{"compound": "BaMgO2", "space_group": "P3121", "method": "PBEsol+D3", "lowest optical-branch frequency at the BZ center (negative for an imaginary mode) [1/cm]": 80.38}
{"compound": "tetragonal zinc sulfide (ZnS)", "space_group": "P4_2/mnm, No. 136", "observed": "ZnS (F-43m): thermal conductivity 27 W/(m K) (300 K); ZnS (phase not stated): thermal conductivity 0.26 W/(cm K), or 26 W/(m K) (300 K); ZnS (wurtzite, P63mc): thermal conductivity 27 W/(m K) (in the basal plane)", "method": "PET-OMat-S (machine-learned potential)", "mean κ_lat (T = 300 K) [W/mK]": 14.32, "300 K lattice thermal conductivity (LTC) transverse to the c axis [W/mK]": 12.78, "κ_L,c(300 K) [W/mK]": 17.40, "average lattice thermal conductivity of the isotopically pure crystal at 300 K [W/mK]": 14.96}
{"compound": "NbNi2", "space_group": "Fmmm", "method": "r²SCAN", "DOS near E_F (about ±0.4 eV) [states/eV per atom]": 0.539}
{"compound": "MgZn3Se2Te2", "space_group": "P3m1", "system": "on the lattice of CdZn3Se2Te2", "method": "GW (G₀W₀@HSE06)", "theoretical E_g [eV]": 1.90}
{"compound": "monoclinic Ga3PAsSb", "space_group": "Cm, No. 8", "method": "HLE17", "direction-averaged hole mass m_h (harmonic mean) [m0]": 0.090}
{"compound": "tetragonal BaLuO2Cl", "space_group": "P4mm, No. 99", "method": "TASK", "theoretical E_g [eV]": 5.33}
{"compound": "monoclinic ordered Sn0.25Ge0.25Si0.5O2", "space_group": "P2/m, No. 10", "method": "r²SCAN", "electron band mass [m0]": 0.33}
{"compound": "orthorhombic Nb5Cu", "space_group": "Cmmm, No. 65", "method": "r2SCAN+rVV10", "DOS near E_F (about ±0.2 eV) [states/eV per atom]": 1.022}
{"compound": "trigonal ordered Cd0.625Hg0.125Zn0.25Se", "space_group": "P3m1, No. 156", "method": "r²SCAN", "lattice parameter along the a axis [Å]": 4.248, "c [Å]": 28.04, "mass density [g cm⁻³]": 5.779, "mean nearest-neighbour distance [Å]": 2.587}
{"compound": "AgGaSeTe", "space_group": "Cc", "method": "PBEsol", "remark": "without LO-TO splitting", "maximum zone-center phonon frequency (no LO-TO splitting) [1/cm]": 228}
{"compound": "trigonal GaAl2AsBi2", "space_group": "P3m1, No. 156", "system": "lattice parameters set to GaAl2AsSb2 values", "method": "HSE06", "theoretical E_g [eV]": 0.00}
{"compound": "InScO2", "space_group": "C2/m", "method": "r²SCAN", "mean atomic volume [Å³ per atom]": 15.3}
{"compound": "tetragonal Rh3PtAl4", "space_group": "P4/mmm, No. 123", "method": "WC", "mean atomic volume [Å³ per atom]": 13.6}
{"compound": "alpha-As2Te3", "space_group": "C2/m", "system": "+2% biaxial strain in the (001) plane, other dimensions held", "method": "PET-MAD-S 1.6+D3(BJ) (machine-learned potential)", "lowest optical-branch frequency at the BZ center (negative for an imaginary mode) [1/cm]": 31.78}
{"compound": "tetragonal RbScO2", "space_group": "I-42d, No. 122", "system": "pressurized to 3 GPa", "observed": "RbScO2 (P63/mmc) at ambient pressure: volume 14.63 Å³/atom (diffraction)", "method": "LDA", "mean atomic volume [Å³ per atom]": 16.9}
{"compound": "Hf2TiZrN4", "space_group": "P2/m", "system": "on the lattice of Hf2TiNbN4", "method": "PBEsol", "DOS near E_F (about ±0.2 eV) [states/eV per atom]": 0.339}
{"compound": "orthorhombic CaB2Se4", "space_group": "Cccm, No. 66", "system": "lattice parameters set to CaB2S4 values", "method": "r²SCAN", "mean nearest-neighbour distance [Å]": 2.148, "average nearest-neighbor distance at the 2-coordinate Se site [Å]": 2.031}
{"compound": "Cd4MgBeSe5Te", "space_group": "Cm", "method": "PBEsol", "remark": "doubtful", "ε(0)": 10.3}
{"compound": "orthorhombic Zr4AgCu", "space_group": "Cmmm, No. 65", "method": "MACE-MPA-0 (machine-learned potential)", "lowest optical-branch frequency at the BZ center (negative for an imaginary mode) [1/cm]": 66.82}
{"compound": "Li2AuBr", "space_group": "Fm-3m", "method": "vdW-DF-cx", "lowest optical-branch frequency at the BZ center (negative for an imaginary mode) [1/cm]": 77.80}
{"compound": "Zr6Se3S", "space_group": "Amm2", "method": "r2SCAN+D3(BJ)", "highest Gamma-point phonon wavenumber of the calculated cell [1/cm]": 292.4, "Zr3Se2–Zr3S2 mixing energy (I4/mmm endmembers as reference) [meV per atom]": 9.305}
{"compound": "Hf2TiN2", "space_group": "R-3m", "system": "+2.25% shear strain between [0001] and [1-100]", "method": "r²SCAN", "E_strained − E_unstrained [meV per atom]": 2.676, "stress in shear [GPa]": 2.836}
{"compound": "triclinic BiTeS", "space_group": "P1, No. 1", "method": "r²SCAN", "mean atomic volume [Å³ per atom]": 33.4}
{"compound": "cubic Zn6SnO8", "space_group": "Fm-3m, No. 225", "method": "MS1", "mean atomic volume [Å³ per atom]": 10.9}